* LiAgGeF$_{6}$ [P$\bar{3}$1c, No. 163]: HSE06 cell volume per atom 13.5 Å3/atom
* CsAg$_{4}$I$_{5}$ [P2$_{1}$3, No. 198]: r²SCAN+rVV10 cell volume per atom 36.4 Å3/atom
* Zr$_{5}$CN$_{4}$ [C2/m, No. 12]: r2SCAN cell volume per atom 12.3 Å3/atom
* La$_{8}$Pd$_{9}$Se$_{12}$ [I$\bar{4}$2d, No. 122]: r2SCAN cell volume per atom 23.2 Å3/atom
* Ti$_{2}$TaC$_{3}$ [P$\bar{3}$m1, No. 164]: r2SCAN cell volume per atom 10.5 Å3/atom
* Na$_{3}$LuY$_{2}$(P$_{2}$S$_{6}$)$_{3}$ [P$\bar{1}$, No. 2]: r²SCAN+rVV10 cell volume per atom 21.9 Å3/atom
* Sr3Pd2B2ON2 [I4/mmm]: r²SCAN+rVV10 cell volume per atom 15.2 Å3/atom
* ScTi3N4 [Cmmm]: r2SCAN cell volume per atom 9.9 Å3/atom
* ErScS$_{3}$ [Pnma, No. 62]: r2SCAN cell volume per atom 20.9 Å3/atom
* Cs4SnSe4 [Pnma]: r2SCAN cell volume per atom 43.8 Å3/atom
* KScTe$_{2}$ [R$\bar{3}$m, No. 166]: r2SCAN cell volume per atom 32.6 Å3/atom
* Ca$_{5}$In$_{2}$Pb$_{13}$ [P4/m, No. 83]: r2SCAN cell volume per atom 29.2 Å3/atom
* RaHfS$_{3}$ [Pnma, No. 62]: r²SCAN+rVV10 cell volume per atom 25.0 Å3/atom
* Ba$_{2}$Bi$_{2}$O$_{5}$ [P3$_{1}$21, No. 152]: r²SCAN+U cell volume per atom 18.6 Å3/atom
* Ta$_{8}$N$_{13}$ [Pmm2, No. 25], NSP calculation: r2SCAN cell volume per atom 13.0 Å3/atom
* Zr$_{3}$Ni$_{3}$Sb$_{4}$ [I$\bar{4}$3d, No. 220]: r2SCAN cell volume per atom 18.8 Å3/atom [experimental value: volume = 18.60 Å³/atom (295 K, diffraction)]
* LuZr$_{12}$C$_{8}$O$_{8}$ [R$\bar{3}$m, No. 166]: r2SCAN cell volume per atom 13.8 Å3/atom
* HfPtGa [P-62c]: r2SCAN cell volume per atom 17.2 Å3/atom
* Rh$_{6}$ZnAl$_{5}$ [Immm, No. 71]: r2SCAN cell volume per atom 13.2 Å3/atom
* K4Mo14N21 [R3]: r2SCAN cell volume per atom 12.8 Å3/atom
* LaSc$_{18}$Hf$_{5}$N$_{24}$ [I4/mmm, No. 139]: r2SCAN cell volume per atom 11.7 Å3/atom
* Ca3AlGe2 [Pnma]: r2SCAN cell volume per atom 26.0 Å3/atom
* MgBe7Si8P16 [P-4]: LAK cell volume per atom 17.4 Å3/atom
* BiNb$_{3}$O$_{9}$ [P2$_{1}$/m, No. 11]: HSE06 cell volume per atom 12.9 Å3/atom